First-principles data

PBEsol gives BaCaTi2O6 (P4/mmm) (+1.5% biaxial strain in the (001) plane) a lattice constant a of 3.977 Å, a lattice constant c of 7.748 Å, a density of 5.003 g/cm³, a mean distance to the nearest neighbour of 2.110 Å, a shortest distance from Ca to its first shell of neighbours of 2.702 Å and a longest distance from Ca to its first shell of neighbours of 2.812 Å.

PBEsol gives tetragonal InN$_{2}$Sc (P4/mmm) a lattice constant a of 3.219 Å, a lattice constant c of 4.603 Å, a density of 6.540 g/cm³, a mean distance to the nearest neighbour of 2.276 Å, a shortest distance from In to its first shell of neighbours of 2.276 Å and a longest distance from In to its first shell of neighbours of 2.301 Å.

PBE predicts that rhombohedral Co$_{11}$Mn$_{4}$Si$_{5}$ (R-3m) has a lattice constant a of 3.970 Å and a lattice constant c of 48.65 Å.

PBEsol gives orthorhombic Co$_{2}$Ge$_{2}$NiPtSi$_{2}$ (Pmm2) a lattice constant a of 3.108 Å, a lattice constant b of 3.327 Å, a lattice constant c of 9.775 Å, a density of 9.415 g/cm³ and a mean distance to the nearest neighbour of 2.366 Å.

PBEsol predicts that orthorhombic copper zinc silicon sulfide has a lattice constant a of 7.284 Å, a lattice constant b of 6.373 Å, a lattice constant c of 6.089 Å, a density of 4.098 g/cm³, a mean distance to the nearest neighbour of 2.199 Å and a shortest distance from S to its first shell of neighbours of 2.147 Å. In the lab, it shows a = 7.437, b = 6.4, c = 6.139 Å (296 K, diffraction, on the paper's own axes) and a density of 3.97 g/cm³ (orthorhombic wurtz-stannite, calculated from X-ray cell).

PBEsol gives rhombohedral Co$_{3}$NiSi$_{4}$ (R3) (at 1.5 GPa) a lattice constant a of 6.202 Å, a lattice constant c of 7.633 Å, a density of 6.814 g/cm³, a mean distance to the nearest neighbour of 2.302 Å, a shortest distance from Ni to its first shell of neighbours of 2.324 Å and a longest distance from Ni to its first shell of neighbours of 2.703 Å.

PBEsol gives monoclinic potassium fluorohafnate (C2/c) (+2% biaxial strain in the (001) plane) a lattice constant a of 6.647 Å, a lattice constant b of 11.63 Å, a lattice constant c of 6.748 Å, a density of 4.721 g/cm³, a mean distance to the nearest neighbour of 2.204 Å and a shortest distance from Hf to its first shell of neighbours of 2.032 Å. When K2HfF6 (C2/c) is measured, a = 6.592, b = 11.485, c = 6.91 Å (diffraction, on the paper's own axes). When unstrained K2HfF6 (C2/c) is measured, the density is 4.76 g/cm³.

LDA predicts that CuCoPtNi (Pmmm) (+0.75% biaxial strain in the (100) plane) has a lattice constant a of 3.529 Å, a lattice constant b of 3.619 Å, a lattice constant c of 3.642 Å, a density of 13.43 g/cm³, a mean distance to the nearest neighbour of 2.527 Å and a shortest distance from Ni to its first shell of neighbours of 2.527 Å.